Calculated properties

YTaO4 (P-4m2, #115)
functional: GGA-PBE
remark: doubtful: it includes the strain energy of another functional's geometry
E_f: -3.07 eV atom⁻¹
measured: YTaO4 (M' monoclinic, P2/c): formation enthalpy -2067 kJ/mol (powder, 298 K, oxide melt solution calorimetry with literature oxide enthalpies)

InAgO (Cmme)
functional: GGA-PBEsol
remark: doubtful: it includes the strain energy of another functional's geometry
E_f: -0.26 eV atom⁻¹

Ge4SSe3 (Imma, #74)
functional: SevenNet-l3i5 (machine-learned potential)
E_f: -0.21 eV atom⁻¹

WGe3O8 (C2, #5)
functional: r²SCAN
remark: doubtful: it includes the strain energy of another functional's geometry
E_f: -1.68 eV atom⁻¹

Cs2PbGeBr6 (P4/mmm)
functional: PET-MAD-S 1.6 (machine-learned potential)
E_f: -1.46 eV atom⁻¹

Ga2AlP3 (P3m1, #156)
functional: PET-MAD-S 1.6+D3(BJ) (machine-learned potential)
E_f: -0.59 eV atom⁻¹

MgZn2S3 (P3m1, #156)
functional: GGA-PBE
E_f: -1.02 eV atom⁻¹

Ni2SeS (P-6m2, #187)
functional: MACE-MPA-0 (machine-learned potential)
E_f: -0.24 eV atom⁻¹

TiNbAl2 (Amm2, #38)
functional: SCAN
remark: doubtful: it includes the strain energy of another functional's geometry
E_f: -0.41 eV atom⁻¹

K4BiSbO5 (Amm2)
functional: SCAN
remark: doubtful: it includes the strain energy of another functional's geometry
E_f: -1.45 eV atom⁻¹

SnSi3C2Ge2 (P3m1)
functional: r²SCAN+SOC
remark: doubtful: it includes the strain energy of another functional's geometry
E_f: 0.19 eV atom⁻¹

Ga6N5P (Cm, #8)
functional: PET-MAD-S 1.6 (machine-learned potential)
E_f: -0.50 eV atom⁻¹